First-principles data

Task: estimate the GGA-PBEsol result for hexagonal Sn3Zr5O (No. 193).
Answer: calculated VBM–CBM gap 0.00 eV

Task: estimate the r²SCAN result for tetragonal BeFe2Si (No. 139).
Answer: V/N 9.9 Å3/atom

Q: What does r2SCAN+U give for cubic FeNi2O4 (No. 227)?
A: The maximum local magnetic moment is 3.74 μ_B, the Js is 0.33 T, the absolute DOS spin polarization at EF is 100 % and the E(lowest non-FM order) − E(FM) is -121 meV per magnetic atom.

Task: estimate the r2SCAN+rVV10 result for the (116) surface of ScZr2In (I4/mmm).
Answer: E_surf 1.85 J m-2

Task: estimate the the study of doping limits (r2SCAN+rVV10, against HSE06's band edges) result for tetragonal CdTl2GeSe4 (No. 121).
Answer: n-type doping limit below the CBM 0.14 eV and lowest Fermi level attainable by p-type doping, referenced to the VBM -0.08 eV

Q: What does HSEsol give for rhombohedral VGaF6 (No. 148)?
A: The V/N is 12.2 Å3/atom.

Q: What does r²SCAN give for tetragonal Sn3NaK3Se8 (No. 125)?
A: The electronic contribution to the dielectric constant from r2SCAN is 5.23.

Q: What does HSE give for triclinic ErSbO4 (No. 2) (remark: 4f levels left out)?
A: The calculated VBM–CBM gap is 4.28 eV.

Q: What does r²SCAN give for triclinic Mo7OsCu16O32 (No. 1)?
A: The V/N is 12.9 Å3/atom.

Q: What does r2SCAN+rVV10 give for tetragonal AlRe2 (No. 139)?
A: The theoretical density is 15.68 g/cm³, the formation energy ΔEcp relative to the most competing phases is -62 meV/atom, the cohesive energy is 6.87 eV atom⁻¹ and the total density of states (TDOS) at EF is 0.45 per eV per atom.

Q: What does HSE give for Li2CaTiO4 (I-42m)?
A: The V/N is 11.2 Å3/atom.

Task: estimate the r2SCAN+rVV10 result for orthorhombic In2ZnGeN4(100) surface (No. 31) (remark: from the mean of two faces 1.2 eV apart).
Answer: ionization potential (semilocal DFT) 5.78 eV and electron affinity (semilocal DFT) 4.86 eV

Q: What does GGA-PBEsol give for Ruddlesden-Popper IrSr2O4 (compare: mixture)?
A: The volume calculated with the PBEsol functional is 13.61 Å3/atom, the E_form at the PBEsol level is -2.059 eV atom⁻¹ and the largest magnetic moment on any atom in GGA-PBEsol is 0.00 μ_B.
Experiment gives IrSr2O4 (I41/acd) a volume of 13.89 Å³/atom (diffraction).

Q: What does r²SCAN give for tetragonal Al2Zr9Sc(001) surface (No. 123)?
A: The E_surf is 1.54 J m-2.

Task: estimate the r²SCAN result for hexagonal Zn4Mg6Ba (No. 187).
Answer: V/N 21.8 Å3/atom

Q: What does r²SCAN give for orthorhombic GaTi4C2(130) surface (No. 63) (remark: on (130), N next to Ti, H to Ga and Ti)?
A: The r²SCAN barrier height ΔE‡ for dissociating adsorbed NH3 is 0.56 eV, the r2SCAN dissociative adsorption energy of NH3 (adjacent fragments) is -1.84 eV and the r²SCAN transition state energy for dissociative chemisorption of NH3 is -0.644 eV.

Task: estimate the learned potential, on a structure that it relaxed and DFT didn't result for the (0001) surface of ZnTi3N2 (P63/mmc).
Answer: CO adsorption energy E_ads by machine-learned force field (MLFF-optimised geometry, not re-optimised with DFT) -2.65 eV

Q: What does r²SCAN give for tetragonal Co2HoSi2 (No. 139)?
A: The theoretical density is 7.90 g/cm³, the formation energy ΔEcp relative to the most competing phases is -95 meV/atom and the total density of states (TDOS) at EF is 0.42 per eV per atom.

Task: estimate the r²SCAN result for orthorhombic Ir3Hf2Si4 (No. 64).
Answer: theoretical density 12.89 g/cm³, formation energy ΔEcp relative to the most competing phases 57 meV/atom, cohesive energy 6.78 eV atom⁻¹ and total density of states (TDOS) at EF 0.27 per eV per atom

Q: What does r²SCAN give for tetragonal Cu6BaAs2(001) surface (No. 123)?
A: The r2SCAN-calculated hydrogen adsorption energy ΔE_H is 0.24 eV.

Task: estimate the r²SCAN result for monoclinic WTi3(10-2) surface (No. 11).
Answer: E_vac − EF 3.32 eV

Q: What does r2SCAN+DMFT at 600 K with a fixed double counting, paramagnetic give for orthorhombic GaNi9Sr2 (No. 65) (double counting: fixed, kelvin: 600)?
A: The calculated paramagnetic-phase band gap from dynamical mean-field theory is 0.0 eV.

Q: What does r2SCAN+rVV10 give for the (10-13) surface of YPtAs (P63/mmc)?
A: The E_surf is 1.46 J m-2.

Q: What does r2SCAN+rVV10 give for trigonal AlAsO4 (No. 152)?
A: The total magnetic moment per atom is 0.00 μB/atom.

Q: What does r2SCAN+rVV10 give for monoclinic Al3ScN4 (No. 8)?
A: The incompressibility is 189 GPa.

Q: What does an optimally tuned hybrid (PBE-based) give for LuWN3 (R3c)?
A: The optimally tuned αSR is 13.6 % and the spread of the Wannier function used for tuning is 2.01 Å².

Task: estimate the r2SCAN, against HSE06's band edges result for a tantalum substitutional on tellurium (TaTe) in monoclinic Te2O5 (No. 4).
Answer: acceptor level above the VBM 0.91 eV, deepest defect level measured from the nearest band edge 0.91 eV, defect-related photoluminescence (PL) peak energy 1.31 eV and classical capture barrier height in the configuration coordinate diagram 0.46 eV

Q: What does LDA against the same mixture relaxed again give for Sc2ZnN (Cmcm) (compare: mixture)?
A: The LDA decomposition energy (compound minus competing-phase mixture) is 14 meV/atom.

Task: estimate the r2SCAN+rVV10 result for monoclinic Nb3CuO8 (No. 12).
Answer: total magnetic moment per atom 0.00 μB/atom

Q: What does r²SCAN give for rhombohedral Hf3Pb4TeO13 (No. 160)?
A: The total magnetic moment per atom is 0.00 μB/atom.

Q: What does GGA-PBEsol give for cubic SnBe7Cd24Se32 (No. 215)?
A: The V/N is 25.4 Å3/atom.

Q: What does RPBE give for the (211) surface of Ni3RhGe8 (Pm-3m) (no spin)?
A: The E_surf is 0.74 J m-2.